Calculated properties

Formula  Symmetry  Case  Method  Remark  Result  experimental value
WMo3Ru4  P-6m2  -  MACE-MPA-0 (machine-learned potential)  -  formation energy 0.08 eV per atom  -
Mo1 S1 Se1  Cm  at 1 GPa  GFN1-xTB (tight binding)  doubtful: it relaxed to a cell whose proportions differ from the given one's by over 8%  computed band gap 0.85 eV  Mo1 S1 Se1 (P3m1): optical gap 1.78 eV (film, 1 layer, 0 K, photoluminescence of the neutral exciton)
Au1 Co1 Fe1 Pd1  Pmmm  -  EAM (force field)  -  bulk modulus 175 GPa  -
ScBiSe2Te  R3m  -  DFT (PBEsol)  doubtful: it includes the strain energy of another functional's geometry  formation energy -0.86 eV per atom  -
alpha-Ga2O3  R-3c  -  DFT (PBEsol)  -  computed smallest direct gap 2.512 eV  smallest direct gap 5.32 eV (corundum)
sanmartinite (zinc tungstate)  -  -1.5% uniaxial strain along [100]  HSE06@PBE  -  computed smallest direct gap 4.741 eV  -
silicon pyrophosphate  P21/c  -  PBE+D3(BJ)  -  computed band gap 4.82 eV  -
ordered SnS0.5Se0.5  -  2D sheet, +0.8% uniaxial strain in its plane, at right angles to a shortest lattice vector  DFT (PBE)  -  energy relative to the unstrained cell 0.007 meV/atom; uniaxial stress, positive in tension 0.153 N/m  -
Al2 La1 Lu1 O6  P-3m1  -  DFT (PBE)  -  electron effective mass 0.38 electron masses  -
C2 Ge1 Si2  R3m  -  rVV10  -  volume 13.7 Å³ per atom  -
Hf1 O8 Si1 Sn2  C2/m  -  DFT (PBEsol)  -  volume 11.1 Å³ per atom  -
ordered Si0.5Ge0.5  R-3m  -  PW91  -  electron effective mass 0.05 electron masses  -
Al2 O5 Zr1  Cmcm  +3% biaxial strain in the (001) plane  DFT (r2SCAN)  -  longest distance from Al to its first shell of neighbours 2.153 Å; strain normal to the (001) plane -3.026 %  -
In2 O5 Zn2  P63/mmc  -  DFT (PBE)  -  computed smallest direct gap 0.720 eV  -
C3 Ge1 Si3 Sn1  Pm  -0.8% biaxial strain in the (010) plane  WC  -  density of states within about 0.2 eV of the Fermi level 0.083 states/eV per atom  -
rutile tin dioxide  P42/mnm  -1.5% uniaxial strain along [100]  SevenNet-l3i5 (machine-learned potential)  -  lowest optical phonon at the zone centre (negative if imaginary) 110.3 cm⁻¹  -
LuF3  P-3m1  at 8 GPa  PET-OMat-S+D3(BJ) (machine-learned potential)  -  volume 12.6 Å³ per atom  -
tetragonal perovskite lead titanate  -  -  DFT (LDA)  -  volume 12.1 Å³ per atom  volume 12.68 Å³/atom (298 K, diffraction)
Hf1 Si4 Ti2 Zr1  Pm  +1.2% biaxial strain in the (001) plane  PW91  -  density of states within about 0.2 eV of the Fermi level 0.284 states/eV per atom  -
ordered PbS0.5Se0.5  P-3m1  -  GLLB-SC  -  hole mass (harmonic mean over directions) 0.316 m_e  -
ordered W0.5Mo0.5O3  Amm2  +2.25% shear strain between [010] and [001]  vdW-DF-C09  doubtful  hole mass (harmonic mean over directions) 1.545 m_e  -
Nb1 Pd1 S6 Ta1  -  2D sheet, +1.5% uniaxial strain along a shortest lattice vector  DFT (PBE)  -  lattice constant a 3.331 Å; lattice constant b 18.24 Å; mean distance to the nearest neighbour 2.416 Å; height between the outermost atoms 3.640 Å; shortest distance from S to its first shell of neighbours 2.343 Å; longest distance from S to its first shell of neighbours 2.621 Å  -
Al3 As1 P2  Imm2  -  MACE-MPA-0 (machine-learned potential)  -  formation energy -0.58 eV per atom  -
Cd1 S3 Zn2  P3m1  +1.6% biaxial strain in the (0001) plane  DFT (PBEsol)  -  lattice constant a 3.946 Å; lattice constant c 19.08 Å; density 4.381 g/cm³; mean distance to the nearest neighbour 2.358 Å; shortest distance from S to its first shell of neighbours 2.313 Å; longest distance from S to its first shell of neighbours 2.516 Å  -
Co6 Mn1 Ni1  P4/mmm  -  MACE-MPA-0 (machine-learned potential)  -  formation energy 0.03 eV per atom  -
tantalum disilicide  Fm-3m  -  DFT (PBE)  doubtful  mean Fermi velocity 5.790 10⁵ m/s  -
C1 Se1 Zn1 Zr1  P3m1  -  PET-OMAD-S+D3(BJ) (machine-learned potential)  -  volume 17.4 Å³ per atom  -
SrAl2ZrO6  I-42m  -  DFT (PBEsol)  -  electron effective mass 1.25 electron masses  -
titanium disulfide  P-3m1  on the lattice of HfS2  HSEsol  -  computed band gap 0.90 eV  unstrained TiS2 (1T, P-3m1): band gap 0.17 eV
CeScSi-type GdTiGe  -  -3% biaxial strain in the (001) plane  DFT (PBEsol)  -  density of states within about 0.2 eV of the Fermi level 1.020 states/eV per atom; spin polarisation near the Fermi level -12.98 %; largest spin moment on one atom 7.031 μB; energy relative to the unstrained cell 20.32 meV/atom; mean in-plane stress, positive in tension -5.039 GPa  -
A15 Nb3Au  -  -  DFT (PBE)  doubtful: it includes the strain energy of another functional's geometry  formation energy -0.10 eV per atom  -
NbTaRuCo5  Pmm2  -  WC  -  density of states within about 0.2 eV of the Fermi level 0.978 states/eV per atom  -